| compound | space group | theory | remark | mean atomic volume [Å³ per atom] | measured |
|---|---|---|---|---|---|
| alpha-quartz germanium oxide | P3121 | DFT-PBEsol | - | 13.6 | volume 13.54 Å³/atom (298 K, diffraction) |
| Cu5Pd7 | C2/m | DFT-r2SCAN | - | 13.6 | - |
| Mo4W5Cr3V2Ta2 | I-42m | MACE-MPA-0 (machine-learned potential) | - | 15.1 | - |
| Mg3Ta2TiOs6 | Cmmm | MS0 | - | 15.0 | - |
| AgZrHf | P4/mmm | DFT-PBEsol | - | 20.2 | - |
| SnNbTi2 | Cmcm | DFT-r2SCAN | - | 18.0 | - |
| ZnPdRhFe | F-43m | MACE-MPA-0 (machine-learned potential) | - | 14.0 | - |
| Mn5Cr | Amm2 | MEAM (force field) | - | 12.4 | - |
| Ti5CrN6 | C2/m | DFT-r2SCAN | not the ground state; doubtful | 9.4 | - |
| Ti2W2CoPt3Si8 | C2/m | PET-OMat-S (machine-learned potential) | - | 14.6 | - |
| LaScO3 (lanthanum scandium oxide) | R-3 | LAK | - | 14.8 | LaScO3 (Pnma): volume 13.31 Å³/atom (diffraction) |
| CdZnZr4Mg4 | Cmmm | DFT-r2SCAN | - | 21.3 | - |
| Ni5CuSc2Ge | Cm | DFT-r2SCAN | - | 13.4 | - |
| InAg2Au6 | C2/m | SevenNet-l3i5 (machine-learned potential) | - | 18.5 | - |
| La2AlInO2 | P4mm | N12 | - | 22.3 | - |
| SnGe2SeTe2 | Cm | DFT-PBEsol | - | 26.2 | - |
| Co2Ru4Ge2Si | Amm2 | DFT-PBEsol | - | 12.8 | - |
| Cu5Ag | Cmmm | r2SCAN+SOC | - | 12.4 | - |
| Y2Se2Te | Immm | r2SCAN+SOC | - | 32.2 | - |
| Pb2SeO4F2 | C2/c | r2SCAN+rVV10 | - | 14.9 | - |
| RhKSe2 | R-3m | DFT-PBEsol | - | 22.3 | - |
| Ti2Au3 | I4/mmm | DFT-PBEsol | - | 16.5 | - |
| SnIn2SiO6 | P31m | MACE-MPA-0 (machine-learned potential) | - | 16.4 | - |
| RbIF | Fmmm | SevenNet-l3i5 (machine-learned potential) | - | 31.6 | - |